DFT results

With GGA-PBEsol, we obtain for TlInSeTe (Ima2) a unit-cell edge length a of 6.936 Å, a cell length b of 8.213 Å, a lattice constant c of 8.204 Å, a density ρ of 7.473 g/cm³, an average distance from each atom to its closest neighbor of 2.880 Å and a min. Tl–1NN distance of 3.458 Å.

With r2SCAN meta-GGA, we obtain for HfTi3Si4 (Pmmm) a unit-cell edge length a of 3.717 Å, a cell length b of 3.840 Å, a lattice constant c of 8.470 Å, a density ρ of 5.967 g/cm³ and an average distance from each atom to its closest neighbor of 2.672 Å.

When I2O5 (P21/c) is measured, a = 11.036, b = 5.063, c = 8.135 Å (diffraction, on the paper's own axes). When unstrained I2O5 (P21/c) is measured, the density is 5.08 g/cm³. Calculations on I2O5 (P21/c) (+1.5% biaxial strain in the (010) plane) with r2SCAN meta-GGA yield a unit-cell edge length a of 11.20 Å, a cell length b of 5.018 Å, a lattice constant c of 8.359 Å, a density ρ of 4.941 g/cm³, an average distance from each atom to its closest neighbor of 1.815 Å and a min. O–1NN distance of 1.775 Å.

Experiment gives Mg2SiO4 (forsterite, Pnma) a density of 3.2 g/cm³. Calculations on Mg2SiO4 (I4/mmm) with GGA-PBE yield a unit-cell edge length a of 3.502 Å, a lattice constant c of 10.73 Å, a density ρ of 3.552 g/cm³, an average distance from each atom to its closest neighbor of 1.823 Å and a shortest Mg–X distance (X any atom) of 1.960 Å.

As measured, Mn3Ge (P63/mmc) has a = 5.36, c = 4.32 Å (hexagonal DO19). Calculations on Mn3Ge (P63/mmc) with GGA-PBE yield a unit-cell edge length a of 5.169 Å, a lattice constant c of 4.179 Å, a density ρ of 8.157 g/cm³, an average distance from each atom to its closest neighbor of 2.520 Å and a shortest Mn–X distance (X any atom) of 2.498 Å.

As measured, unstrained HgSe (cubic, F-43m) has a density of 8.26 g/cm³. Calculations on cinnabar-type HgSe (P3221) ((0001) biaxial strain, ε = +2.25%) with PBE+D3(BJ) yield a unit-cell edge length a of 4.377 Å, a lattice constant c of 9.598 Å and a density ρ of 8.747 g/cm³.

Calculations on Eu2CuHg8 (P4/mmm) with PBE+U yield a unit-cell edge length a of 4.813 Å and a lattice constant c of 12.66 Å.

Calculations on CdZnSSe (P3m1) with GGA-PBEsol yield a unit-cell edge length a of 4.047 Å, a lattice constant c of 6.649 Å, a density ρ of 5.085 g/cm³ and an average distance from each atom to its closest neighbor of 2.402 Å.

With r2SCAN meta-GGA, we obtain for Ba2TiSnO6 (Amm2) (+2% uniaxial strain parallel to [001]) a unit-cell edge length a of 8.033 Å, a cell length b of 5.793 Å, a lattice constant c of 5.936 Å, a density ρ of 6.458 g/cm³, an average distance from each atom to its closest neighbor of 2.131 Å and a min. Ba–1NN distance of 2.822 Å.

With PBE+U, we obtain for Ba2GdBiO6 (Fm-3m) a unit-cell edge length a of 8.765 Å.

With GGA-PBEsol, we obtain for GdCoNi4 (Cmmm) a unit-cell edge length a of 4.883 Å, a cell length b of 8.274 Å, a lattice constant c of 3.906 Å, a density ρ of 9.491 g/cm³, an average distance from each atom to its closest neighbor of 2.450 Å and a min. Gd–1NN distance of 2.787 Å.

With GGA-PBE, we obtain for TaTiAl2 (I4/mmm) a unit-cell edge length a of 3.999 Å, a lattice constant c of 8.214 Å, a density ρ of 7.151 g/cm³ and an average distance from each atom to its closest neighbor of 2.828 Å.